1. orthorhombic tridymite (silica) (C222$_1$), (110) face, 4.4-Å-thick slab: HSE06@PBE conduction band minimum below the vacuum level 2.35 eV; vs lab value: SiO2 (amorphous): electron affinity = 0.9 eV (298 K)
2. InGa$_2$P$_3$ (P3m1), (11-20) face, 7.9-Å-thick slab: PBEsol+D3 (remark: doubtful: it includes the strain energy of another functional's geometry) specific surface energy 0.91 J/m2
3. L10 PtZn: GGA-PBE unit-cell parameter a 2.875 Å, lattice constant c 3.539 Å, ρ$_{calc}$ 14.79 g/cc, average nearest-neighbor distance ⟨d$_{NN}$⟩ 2.695 Å, shortest interatomic distance d$_{min}$ 2.695 Å; vs lab value: a = 2.864, c = 3.51 Å (diffraction)
4. MnGa2S4 (R3m), sheet, 1 layer: LDA (remark: doubtful) work function 5.72 eV
5. TiNbAl$_6$ (C2/m), $\mathrm{V_{Al}}$ (q = 0) defect (next to 8 Al, 1 Nb and 3 Ti), 24 atoms/cell: SCAN average DOS within approximately ±0.4 eV of the Fermi level 0.465 states/eV per atom
6. CdMnTe$_2$ (P-3m1): GGA-PBE (remark: not the ground state) atomic volume 26.8 A^3/atom
7. BeSiCS, 2D sheet: PBE+D3(BJ) (remark: doubtful) ionisation energy 4.56 eV
8. IGZO (R3m), $\mathrm{Hg_{Ga}}$ defect, sublattice concentration 1/4: GGA-PBEsol theoretical largest E$_g$ near the Fermi energy 0.532 eV, theoretical HOMO-LUMO energy gap ΔE$_{HL}$ 0.000 eV; vs lab value: undoped InGaZnO4 (R-3m): band gap = 3.27 eV (powder, optical gap)